Simulation summary

Crystal & Symmetry & Case & Method & Remark & Result & lab value \\
\hline
Mo1 Te6 W2 & - & atomically thin sheet & hybrid DFT (HSE06) & doubtful: it includes the strain energy of another functional's geometry & enthalpy of mixing from the two-dimensional end members MoTe2 and WTe2 of the same structure type -1.282 meV atom⁻¹ & - \\
MnP-type PtGe & Pnma & - & DFT (PBE) & - & a 5.830 Å; unit-cell edge length b 3.742 Å; lattice parameter c 6.185 Å; density ρ 13.18 g/cc; average distance from each atom to its closest neighbor 2.512 Å; minimum atomic pair distance r_min 2.512 Å & a = 5.732, b = 3.701, c = 6.088 Å (diffraction, on the paper's own axes) \\
Ga2TeSe & R3m & sheet, 2 layers & PET-OMat-S+D3(BJ) (machine-learned potential) & - & cleavage energy E_cl 0.31 J/m2 & - \\
Cd1 O1 & Cmc21, No. 36 & In atom occupying a Cd lattice site, under +1% of biaxial strain in the (11-20) plane, 25% In & DFT-LDA & - & calculated HOMO-LUMO energy gap ΔE_HL 0.000 eV & - \\